First-principles data

compound & symmetry & method & remark & result & measured \\
\hline
AuGaO$_2$ & P3m1, trigonal & DFT (PBE) & - & formation energy from the elements -0.68 eV per atom & - \\
vacancy-ordered double perovskite cesium tin(IV) bromide & Fm$\bar{3}$m, cubic & SCAN & - & volume 36.2 A^3/atom & - \\
rock-salt SrO & Fm-3m & DFT (PBE) & without LO-TO splitting & highest phonon wavenumber at q = 0 (without LO–TO splitting) 218 cm⁻¹ & highest zone-centre phonon 227 cm⁻¹ (infrared dielectric response) \\
ZnGa$_4$ & Ccce, orthorhombic & DFT (PBEsol) & - & calculated band gap 0.00 eV & - \\